DFT results

r2SCAN meta-GGA predicts that Co$_4$PdZn$_5$ (P2$_1$, #4) has a net spin moment of 0.63 μB per atom.
r2SCAN meta-GGA predicts that ThAlSi$_2$ (P$\bar{6}$m2, #187) has a rigidity modulus of 45 GPa and a tensile modulus of 115 GPa.
r2SCAN+rVV10 gives SnF$_3$ (P$\bar{1}$, #2) a net spin moment of 0.00 μB per atom.
HSE06 hybrid DFT gives Rb$_2$KZrSeClF$_4$ (Imm2, #44) a computed direct band gap of 4.61 eV and a computed band gap with SOC of 4.52 eV.
r2SCAN+U predicts that FeGaO3 (C2/m) has a bulk modulus B$_0$ of 172 GPa. Experimentally, FeGaO3 (R3c) has a bulk modulus of 223 GPa (powder, synchrotron X-ray diffraction in a diamond anvil cell).
r2SCAN meta-GGA gives CuHfF$_2$ (P$\bar{4}$, #81) a volume of 13.3 Å³/atom.
r2SCAN+U gives MgSn2VO6 (P-1) a largest atomic magnetic moment of 1.54 μ_B, a saturation magnetic polarisation J$_s$ of 0.00 T and a min(E$_{non}$-FM) − E$_{FM}$ of -9 meV per magnetic atom.
r2SCAN meta-GGA gives PaNiSn (F$\bar{4}$3m, #216) a formation energy per atom of -0.47 eV per atom.
r2SCAN meta-GGA predicts that Mg$_2$CoO$_4$ (Fd$\bar{3}$m, #227) has a largest atomic magnetic moment of 3.02 μ_B, a saturation magnetic polarisation J$_s$ of 0.00 T and a min(E$_{non}$-FM) − E$_{FM}$ of -58 meV per magnetic atom.
r2SCAN meta-GGA gives Li$_2$Lu$_3$Si$_3$ (Cmcm, #63) a volume of 19.0 Å³/atom.
r2SCAN meta-GGA gives the (112) surface of MoCo (Cmme) a workfunction of 4.62 eV.
r2SCAN meta-GGA predicts that LiVMo$_2$N$_4$ (Pnnm, #58) has a density of 6.81 g/cm^3, a decomposition energy (negative if stable) of -17 meV atom⁻¹ and an energy of cohesion of 5.53 eV per atom.